DFT-LDA gives trigonal Mg₃SiSe [No. 156] a formation energy per atom of -0.27 eV per atom.
r2SCAN meta-GGA predicts that cubic In₂Cu [No. 225] has an atomic volume of 20.7 A^3/atom.
GW (G0W0@PBE) predicts that sinoite (Si₂N₂O) has a calculated minimum direct band gap of 7.088 eV.
r2SCAN meta-GGA gives W5Mo2 [Fmmm] (+3.6% uniaxial strain along [010]) a unit-cell parameter a of 3.137 Å, a b lattice parameter of 4.640 Å, a unit-cell edge length c of 30.94 Å, a calculated density of 16.39 g cm⁻³, a mean distance to the closest neighbouring atom of 2.708 Å and a minimum distance from W to its nearest neighbors of 2.704 Å.
MACE-MPA-0 (machine-learned potential) predicts that trigonal MgHgZnS₃ [No. 156] (under biaxial strain of -1.6% in the (0001) plane) has a total energy per atom referenced to zero strain of 3.710 meV/atom and a mean biaxial stress (tension positive) of -1.599 GPa.
DFT-LDA predicts that GeBr4 [P21/c] (at 3 GPa) (remark: doubtful) has a directionally averaged hole effective mass (harmonic mean) of 0.975 m0.
DFT (PBEsol) gives SrPbTi2O6 [I-42m] a unit-cell parameter a of 5.518 Å, a unit-cell edge length c of 7.840 Å, a calculated density of 6.770 g cm⁻³ and a mean distance to the closest neighbouring atom of 2.097 Å.
DFT (PBEsol) predicts that monoclinic Ge₃Si₃N₈ [No. 5] (under biaxial strain of +3% in the (001) plane) has a total energy per atom referenced to zero strain of 26.48 meV/atom and a mean biaxial stress (tension positive) of 13.19 GPa.
r2SCAN+D3(BJ)-ATM predicts that Ga2Al2PAs3 [P-4m2] (+0.5% biaxial strain in the (001) plane) has an orientationally averaged electronic relative permittivity εr,∞ of 9.398 and a n_avg (long-wavelength limit, mean over directions) of 3.066.
DFT (PBEsol) gives monoclinic PtPd₂NiSi₄ [No. 6] (under biaxial strain of +1.5% in the (001) plane) a distance from Ni to its farthest first-shell neighbor of 2.507 Å and a (001) out-of-plane strain of -1.444 %.
DFT (PBEsol) predicts that hexagonal Ti₂SiGe [No. 187] (under biaxial strain of -2.4% in the (0001) plane) (remark: doubtful) has a density of states within about 0.2 eV of the Fermi energy of 0.678 states/eV per atom.
rev-vdW-DF2 predicts that hexagonal CrSe₂ [No. 194] (under biaxial strain of +1% in the (0001) plane) has a total energy per atom referenced to zero strain of 2.263 meV/atom and a mean biaxial stress (tension positive) of 1.966 GPa.
PET-OMat-S (machine-learned potential) gives tetragonal HgSnSeTe [No. 123] a formation energy per atom of -0.20 eV per atom.
MACE-MPA-0 (machine-learned potential) gives CuZn3O4 [P3m1] a second-order elastic constant C44 of 25.58 GPa, a νH of 0.388, a vL (polycrystal) of 5.567 km/s, a polycrystalline transverse sound velocity of 2.381 km/s and an elastic-constant Debye temperature TD of 347.4 K.
MACE-MPA-0 (machine-learned potential) gives trigonal YInN₂ [No. 156] a shear modulus (VRH average) of 82.09 GPa, an isotropic Young's modulus in the Voigt–Reuss–Hill (VRH) scheme of 207.7 GPa, a second-order elastic constant C11 of 277.5 GPa, a second-order elastic constant C12 of 94.40 GPa, a second-order elastic constant C13 of 75.90 GPa and a second-order elastic constant C33 of 281.2 GPa.
DFT (PBEsol) gives orthorhombic NaAgH₂O₂ [No. 28] an atomic volume of 10.2 A^3/atom.
Experimentally, unstrained Lu2Si2O7 (C2/m) has an optical gap of 7.15 eV (10 K, exciton peak in synchrotron VUV luminescence excitation). DFT (PBEsol) gives beta-Lu₂Si₂O₇ (+2.4% [100] uniaxial strain) a calculated energy gap of 4.46 eV.
As measured, unstrained ScN (Fm-3m) has a band gap of 0.9 eV. DFT (PBEsol) predicts that ScN [Fm-3m] (-1% uniaxial strain along [111]) has a calculated energy gap of 0.00 eV.
DFT (PBE) gives TaRu3N4 [P-3m1] (remark: doubtful) a total magnetic moment per atom of 0.05 μ_B/atom.
HSE06@PBE gives orthorhombic PbZrO₃ [No. 38] a calculated minimum direct band gap of 3.941 eV.
DFT (PBE) gives orthorhombic Dy₂Co₂Cd [No. 55] a unit-cell parameter a of 7.102 Å, a b lattice parameter of 7.135 Å and a unit-cell edge length c of 3.909 Å.
DFT (PBEsol) predicts that tetragonal SrBaRhO₄ [No. 107] (under biaxial strain of -2.4% in the (001) plane) has a unit-cell parameter a of 3.835 Å, a unit-cell edge length c of 13.12 Å, a calculated density of 6.748 g cm⁻³, a mean distance to the closest neighbouring atom of 2.152 Å, a minimum distance from Sr to its nearest neighbors of 2.590 Å and a distance from Sr to its farthest first-shell neighbor of 2.717 Å.
Experiment gives V3Ge (Pm-3n) a volume of 13.61 Å³/atom (diffraction). DFT-LDA predicts that V3Ge [Pm-3m] has an atomic volume of 12.8 A^3/atom.
revPBE+D3(BJ) predicts that trigonal Se [No. 152] (biaxially strained by +2.4% in the (0001) plane, cell otherwise fixed) has a total energy per atom referenced to zero strain of 4.562 meV/atom and a mean biaxial stress (tension positive) of 1.203 GPa.